Computed values

GGA-PBEsol gives Ge6Se5Te (C2/m, no. 12) (-3% biaxial (010) strain at constant perpendicular cell length) a strain-induced change in total energy of 21.00 meV/atom and a mean biaxial stress (tension positive) of -5.439 GPa. GGA-PBEsol gives K3AsS4 (I-43m, no. 217) a static dielectric constant κ of 8. HSE gives Ag2TiS3 (Cmc21, no. 36) a theoretical smallest direct gap of 1.671 eV. HSE gives AgLi2IrH6 (P-3m1) (-0.5% biaxial strain in the (0001) plane) a theoretical energy gap of 3.1 eV. LDA predicts that CaMn2P2 (I4/mmm, no. 139) (+1% biaxial (001) strain at constant perpendicular cell length) has a mean density of states in a window of roughly ±0.2 eV centred on E_F of 0.797 states/eV per atom, a spin polarization near the Fermi level of -27.83 % and a maximum spin magnetic moment on a single atom of 0.832 Bohr magnetons. In experiments on unstrained CaMn2P2 (P-3m1), the ordered moment is 4.2 μB (single crystal, for Mn, 6 K, single-crystal neutron diffraction). GGA-PBEsol predicts that Li2GeO3 (Imm2) has a m_h* (harmonic average over directions) of 2.156 m_e. mBEEF gives LaLuNi4Ga2 (P-6m2, no. 187) a mean atomic volume of 17 Å3/atom. r²SCAN+rVV10 gives Ru3Ni3Ge2Si2 (Cm, no. 8) ((010) biaxial strain, ε = +1%) a mean density of states in a window of roughly ±0.2 eV centred on E_F of 0.659 states/eV per atom, a strain-induced change in total energy of 1.828 meV/atom and a mean biaxial stress (tension positive) of 2.179 GPa. HSE gives Co7Ge3Si (P-6m2, no. 187) (remark: doubtful) a formation enthalpy of -0.1 eV per atom. PET-OMat-S (machine-learned potential) gives MoCr2AlC2 (P63/mmc) a compression modulus of 177 GPa. r²SCAN predicts that Pb2Hf7O16 (R-3, no. 148) (+1.8% shear deformation between [1-100] and [0001]) has an electron effective mass of 0.77 m_e. HSE gives Ti2RuNiBi2 (I-42d, no. 122) a compression modulus of 137 GPa. r²SCAN+rVV10 predicts that CrF6 (R-3, no. 148) has a D_calc of 3.367 g/cm3, a mean distance to the closest neighbouring atom of 1.739 Å, a minimum first-shell distance around Cr of 1.739 Å and a maximum first-shell Cr–neighbour separation r_max of 1.739 Å. GGA-PBEsol predicts that SrSe4 (C2/c, no. 15) has a mean distance between the Se site and its first-shell neighbors of 2.479 Å. HSE predicts that Sc3PtNi2 (P4/mmm, no. 123) has a mean density of states in a window of roughly ±0.2 eV centred on E_F of 0.482 states/eV per atom, a VRH shear modulus G of 52.73 GPa, a Young's modulus E in the Hill approximation of 138.4 GPa, an elastic tensor component C11 of 193.2 GPa, an elastic tensor component C12 of 78.14 GPa and an elastic tensor component C13 of 89.66 GPa. HSE gives MgAu2Al (Fm-3m, no. 225) a formation enthalpy of -0.5 eV per atom. r²SCAN predicts that PdCu4 (P42/m, no. 84) ((001) biaxial strain, ε = -2.4%) has a theoretical energy gap of 0.0 eV. HSE gives Sc4PdAg2Ga (R-3m, no. 166) a mean atomic volume of 19 Å3/atom. GGA-PBEsol gives In4Ga2P3As3 (P-4m2, no. 115) a compression modulus of 65 GPa. HSE gives BaGe2As2 (P42mc, no. 105) (+1.5% shear deformation between [001] and [100]) a theoretical smallest direct gap of 0.964 eV, a strain-induced change in total energy of 0.601 meV/atom and a σ_shear of 0.483 GPa. r²SCAN predicts that ReRh5Ni2 (I4/mmm) has a mean density of states in a window of roughly ±0.2 eV centred on E_F of 1.013 states/eV per atom, a spin polarization near the Fermi level of -21.17 % and a maximum spin magnetic moment on a single atom of 0.701 Bohr magnetons. r²SCAN gives La3Rh4Ge4 (Immm, no. 71) a mean atomic volume of 21 Å3/atom. optB88-vdW gives 2H-LiTaSe2 an elastic tensor component C13 of 37.58 GPa, an elastic tensor component C33 of 113.9 GPa, an elastic tensor component C44 of 45.05 GPa, a Poisson's ratio (Hill) of 0.220, a longitudinal wave velocity of the polycrystalline aggregate of 4.230 km/s and an isotropic aggregate V_S of 2.534 km/s. SevenNet-l3i5+D3(BJ) (machine-learned potential) predicts that Mg3ZnTi2Si2O12 (P1) has a VRH shear modulus G of 52.89 GPa, a Young's modulus E in the Hill approximation of 134.8 GPa, a Poisson's ratio (Hill) of 0.275, a longitudinal wave velocity of the polycrystalline aggregate of 6.823 km/s, an isotropic aggregate V_S of 3.804 km/s and a θ_D from elastic constants of 567.8 K.